DFT (PBEsol) run on Zr2Fe2In in P4/mbm finished: density = 7.998 g/cm³, mean distance to the nearest neighbour = 2.539 Å, lattice constant a = 7.082 Å, lattice constant c = 3.386 Å, mean distance from the Zr site to its 6 nearest neighbours = 2.705 Å
DFT (PBEsol) run on LaPdGaSi in Cmcm finished: density = 7.109 g/cm³, mean distance to the nearest neighbour = 2.649 Å, lattice constant a = 4.319 Å, lattice constant b = 17.25 Å, lattice constant c = 4.304 Å, mean distance from the Pd site to its 5 nearest neighbours = 2.454 Å
DFT (r2SCAN) run on YSc4Pt5 in P4/mmm finished: density = 11.21 g/cm³, mean distance to the nearest neighbour = 2.842 Å, lattice constant a = 3.345 Å, lattice constant c = 16.48 Å, mean distance from the Pt site to its first shell of neighbours = 3.029 Å
hybrid DFT (HSE06) run on c-Hf3N4, (110) biaxial strain, ε = +3% finished: density = 12.56 g/cm³, mean distance to the nearest neighbour = 2.165 Å, shortest distance from Hf to its first shell of neighbours = 2.161 Å, longest distance from Hf to its first shell of neighbours = 2.625 Å, strain normal to the (110) plane = -1.714 %; vs observed: unstrained Hf3N4 (cubic (c-Hf3N4), I-43d): density = 13.06 g/cm³
DFT (r2SCAN) run on Si5Se6 in C2/m finished: density = 4.436 g/cm³, mean distance to the nearest neighbour = 2.515 Å, lattice constant a = 6.517 Å, lattice constant b = 11.37 Å, lattice constant c = 6.557 Å, β of the conventional cell = 108.8 °
hybrid DFT (HSE06) run on Ba2Ag2ZnO2S2 in I4/mmm finished: density = 6.333 g/cm³, mean distance to the nearest neighbour = 2.493 Å, lattice constant a = 4.174 Å, lattice constant c = 19.62 Å, mean distance from the S site to its 4 nearest neighbours = 2.678 Å
r2SCAN+rVV10 run on Mo2Zr2S5Te3 in P3m1 finished: density = 5.558 g/cm³, mean distance to the nearest neighbour = 2.577 Å, lattice constant a = 3.491 Å, lattice constant c = 25.98 Å, mean distance from the Zr site to its 6 nearest neighbours = 2.637 Å
DFT (PBEsol) run on BaCaMn4P4 in Pm (remark: doubtful) finished: density = 5.182 g/cm³, mean distance to the nearest neighbour = 2.408 Å, lattice constant a = 6.680 Å, lattice constant b = 3.523 Å, lattice constant c = 7.110 Å, β of the conventional cell = 93.93 °
DFT (PBEsol) run on Sc8MnCu2 in C2/m finished: density = 4.231 g/cm³, mean distance to the nearest neighbour = 2.583 Å, lattice constant a = 15.49 Å, lattice constant b = 4.714 Å, lattice constant c = 6.156 Å, β of the conventional cell = 108.9 °
DFT (r2SCAN) run on CaIr2Sn7 in I4/mmm finished: density = 8.901 g/cm³, mean distance to the nearest neighbour = 2.862 Å, lattice constant a = 4.589 Å, lattice constant c = 22.25 Å, mean distance from the Sn site to its first shell of neighbours = 3.064 Å
DFT (PBEsol) run on Ga2AlP3 in F222 finished: density = 4.486 g/cm³, mean distance to the nearest neighbour = 2.478 Å, lattice constant a = 2.790 Å, lattice constant b = 6.765 Å, lattice constant c = 20.34 Å, mean distance from the P site to its 6 nearest neighbours = 2.593 Å
DFT (r2SCAN) run on Li8Cu in I4/mmm finished: density = 1.240 g/cm³, mean distance to the nearest neighbour = 2.746 Å, lattice constant a = 8.739 Å, lattice constant c = 4.177 Å, mean distance from the Cu site to its 12 nearest neighbours = 2.815 Å
hybrid DFT (HSE06) run on NaCuHgSiS4 in I-4 finished: density = 4.234 g/cm³, mean distance to the nearest neighbour = 2.285 Å, lattice constant a = 5.553 Å, lattice constant c = 11.28 Å, mean distance from the Na site to its 4 nearest neighbours = 2.653 Å
DFT (r2SCAN) run on Mn2Al2Si in P-3m1 finished: density = 4.407 g/cm³, mean distance to the nearest neighbour = 2.453 Å, lattice constant a = 4.041 Å, lattice constant c = 5.112 Å, mean distance from the Mn site to its 11 nearest neighbours = 2.569 Å
DFT (r2SCAN) run on YNi2Sb in P63/mmc finished: density = 7.790 g/cm³, mean distance to the nearest neighbour = 2.647 Å, lattice constant a = 4.269 Å, lattice constant c = 8.859 Å, mean distance from the Ni site to its 11 nearest neighbours = 2.804 Å
DFT (r2SCAN) run on TaPd2Cu in P4/mmm finished: density = 12.88 g/cm³, mean distance to the nearest neighbour = 2.675 Å, lattice constant a = 2.847 Å, lattice constant c = 7.272 Å, mean distance from the Pd site to its 12 nearest neighbours = 2.758 Å
DFT (PBEsol) run on Mg6SSe4Te in P3m1 finished: density = 3.233 g/cm³, mean distance to the nearest neighbour = 2.559 Å, lattice constant a = 4.243 Å, lattice constant c = 20.48 Å, mean distance from the Mg site to its 4 nearest neighbours = 2.589 Å
DFT (PBEsol) run on RbLaS2 in R-3m finished: density = 4.027 g/cm³, mean distance to the nearest neighbour = 3.001 Å, lattice constant a = 4.266 Å, lattice constant c = 22.64 Å, mean distance from the S site to its 3 nearest neighbours = 2.885 Å; vs observed: a = 4.296, c = 22.93 Å (293 K, diffraction)
hybrid DFT (HSE06) run on PbHg2BeTe4 in R3m finished: density = 6.802 g/cm³, mean distance to the nearest neighbour = 2.732 Å, lattice constant a = 4.469 Å, lattice constant c = 47.75 Å, mean distance from the Be site to its 4 nearest neighbours = 2.602 Å
DFT (r2SCAN) run on Mg6S2SeTe3 in P3m1 finished: density = 3.269 g/cm³, mean distance to the nearest neighbour = 2.582 Å, lattice constant a = 4.306 Å, lattice constant c = 21.25 Å, mean distance from the Mg site to its 4 nearest neighbours = 2.649 Å
DFT (PBEsol) run on HfCuIr2Co2Al2 in P-4m2 finished: density = 12.53 g/cm³, mean distance to the nearest neighbour = 2.558 Å, lattice constant a = 4.200 Å, lattice constant c = 5.999 Å, mean distance from the Cu site to its 8 nearest neighbours = 2.539 Å
DFT (r2SCAN) run on GeTi4C4Sn in I-4 finished: density = 4.638 g/cm³, mean distance to the nearest neighbour = 2.086 Å, lattice constant a = 7.818 Å, lattice constant c = 5.048 Å, mean distance from the Ti site to its 3 nearest neighbours = 2.042 Å
DFT (r2SCAN) run on HfTe3 in P4/nmm finished: density = 8.057 g/cm³, mean distance to the nearest neighbour = 2.944 Å, lattice constant a = 4.092 Å, lattice constant c = 13.82 Å, mean distance from the Hf site to its 6 nearest neighbours = 2.953 Å
DFT (PBEsol) run on BaVP2 in P4/nmm finished: density = 4.546 g/cm³, mean distance to the nearest neighbour = 2.492 Å, lattice constant a = 4.563 Å, lattice constant c = 8.780 Å, mean distance from the V site to its 5 nearest neighbours = 2.342 Å